Task: estimate the PBE result for CoFe (P-6m2, #187) (remark: not the ground state).
Answer: average DOS within approximately ±0.2 eV of the Fermi level 1.498 states/eV per atom, average electron speed at the Fermi level 2.255 10⁵ m/s, DOS spin polarization near EF -68.96 % and maximum site-projected spin moment 2.450 μ_B
In experiments on CoFe (Pm-3m), the ordered moment is 2.8 μB (for Fe, ordered alloy, approximate, neutron diffraction and magnetization).

Q: What does r²SCAN give for the Zn_{Ga} defect in A15 Mo3Ga (doped with 25% zinc)?
A: The a is 4.941 angstrom, the average distance from the dopant site to its 12 nearest neighbors is 2.757 angstrom and the ΔV/V (per-atom volumes) is -0.085 %.

Q: What does PET-OMAD-S (machine-learned potential) give for the (110) surface of zinc-blende ZnS (F-43m) (3.8 Å film)?
A: The γ_surf is 0.42 J/m^2.

Q: What does revPBE give for the HfWN2(11-20) surface (P-6m2, #187) (8.8-Å-thick slab) (remark: doubtful: it includes the strain energy of another functional's geometry)?
A: The γ_surf is 2.26 J/m^2.

Q: What does RPBE give for Hf3NbN4 (Pm-3m, #221)?
A: The computed band-gap energy is 0.00 eV.

Q: What does rSCAN give for the Mo_{Ti} defect in C15 TiCo2 (substitution level 1/8)?
A: The average DOS within approximately ±0.4 eV of the Fermi level is 1.044 states/eV per atom, the DOS spin polarization near EF is -26.74 % and the maximum site-projected spin moment is 1.382 μ_B.

Task: estimate the LDA result for the Hf2MnCo(1 1 0) surface (P4/mmm, #123) (4.4-Å-thick slab) (remark: doubtful).
Answer: computed band-gap energy 0.00 eV

Task: estimate the HSE06@PBE result for the rutile-type silica(1 1 0) surface (8.9-Å-thick slab).
Answer: CBM depth below vacuum 3.67 eV
Experimentally, SiO2 (phase not stated) has an electron affinity of 0.9 eV.

Q: What does PBEsol give for Nb3V (Pmma)?
A: The a is 3.202 angstrom, the b is 4.528 angstrom, the lattice parameter c is 9.058 angstrom, the crystallographic density Dx is 8.335 g/cm3, the mean NN distance is 2.698 angstrom and the shortest interatomic contact is 2.550 angstrom.

Q: What does r²SCAN+SOC give for the (11-20) surface of BaSi2 (P6/mmm) (8.2 Å film)?
A: The computed band-gap energy is 0.00 eV.
When bulk BaSi2 (orthorhombic) is measured, the band gap is 1.3 eV (polycrystal, resistivity vs temperature).

Q: What does PBEsol give for the H_{i}[0] defect in fluorite-type AuGa2 (24-atom supercell)?
A: The average DOS within approximately ±0.4 eV of the Fermi level is 0.274 states/eV per atom.

Q: What does PBEsol give for FeTi2S4 (C2/m, #12)?
A: The a is 12.23 angstrom, the b is 3.319 angstrom, the lattice parameter c is 5.671 angstrom, the crystallographic density Dx is 4.528 g/cm3, the mean NN distance is 2.294 angstrom and the conventional unit cell angle β is 117.0 degrees.
In the lab, it shows a = 5.95, b = 3.421, c = 11.497 Å (monoclinic Cr3S4-type, 300 K, I12/m1 setting, powder X-ray diffraction, on the paper's own axes) and a density of 3.95 g/cm³ (heideite).

Q: What does MACE-MPA-0 (machine-learned potential) give for TiNbGe2Si2 (C2)?
A: The cell volume per atom is 15.3 Å^3/atom.

Task: estimate the LDA result for the molybdenum(1 1 0) surface (Im-3m, #229) (15.5-Å-thick slab).
Answer: WF 4.83 eV
Experiment gives the (110) surface of Mo (Im-3m) a work function of 4.95 eV ((110) face).

Q: What does SevenNet-l3i5 (machine-learned potential) give for BaSnO2 (P21/c)?
A: The cell volume per atom is 20.6 Å^3/atom.

Task: estimate the LDA result for the V_{Co}[0] defect (site 1 of 2) in Co3NiSi8 (Cmmm, #65) (24-atom supercell).
Answer: average DOS within approximately ±0.4 eV of the Fermi level 0.293 states/eV per atom